{"compound": "Ba3SiS4O", "space_group": "R3m", "system": "pressurized to 1 GPa", "method": "DFT-r2SCAN", "volume per atom [A^3/atom]": 27.4}
{"compound": "Sn4H6Cl10Si4", "space_group": "P-1", "method": "HSE06+D3", "volume per atom [A^3/atom]": 27.6}
{"compound": "Ca2Fe2Pb2C", "space_group": "C2/m", "system": "biaxially strained by -1.5% in the (001) plane", "method": "DFT-r2SCAN", "volume per atom [A^3/atom]": 20.0}
{"compound": "Ti3Ag2", "space_group": "I4/mmm", "method": "DFT-PBEsol", "volume per atom [A^3/atom]": 16.4}
{"compound": "ZrTaW2C4", "space_group": "C2/m", "system": "pressurized to 1.5 GPa", "method": "MACE-MPA-0 (machine-learned potential)", "volume per atom [A^3/atom]": 11.2}
{"compound": "In4PAsSb2", "space_group": "Amm2", "system": "pressurized to 1 GPa", "method": "DFT (LDA)", "volume per atom [A^3/atom]": 29.6}
{"compound": "FeTe", "space_group": "P63/mmc", "method": "DFT-PBEsol", "volume per atom [A^3/atom]": 17.4, "experiment": "volume = 17.67 Å³/atom (diffraction)"}
{"compound": "Ca2CdPt4Ge3", "space_group": "P-4m2", "method": "DFT-PBEsol", "volume per atom [A^3/atom]": 19.0}
{"compound": "In2AlN3", "space_group": "P3m1", "method": "PET-OMat-S (machine-learned potential)", "volume per atom [A^3/atom]": 14.2}
{"compound": "Cu4CdHgBr8", "space_group": "Amm2", "method": "GFN1-xTB (tight binding)", "volume per atom [A^3/atom]": 28.0}
{"compound": "BiAlO3", "space_group": "R-3c", "method": "WC", "volume per atom [A^3/atom]": 10.8}
{"compound": "IrRe3", "space_group": "Pm-3m", "method": "DFT-r2SCAN", "volume per atom [A^3/atom]": 14.5}
{"compound": "Fe2Ni9Pb", "space_group": "P4/mmm", "method": "DFT-PBEsol", "volume per atom [A^3/atom]": 11.5}
{"compound": "triclinic CaGe2O5", "system": "pressurized to 6 GPa", "method": "rigid-ion Morse (force field)", "volume per atom [A^3/atom]": 11.2, "experiment": "CaGe2O5 (P-1) at ambient pressure: volume = 11.35 Å³/atom (diffraction)"}
{"compound": "BaPb3S4", "space_group": "P4/mmm", "method": "MS0", "volume per atom [A^3/atom]": 28.3}
{"compound": "RbKBrI", "space_group": "P4/mmm", "system": "biaxially strained by -1.6% in the (110) plane", "method": "DFT (LDA)", "volume per atom [A^3/atom]": 38.1}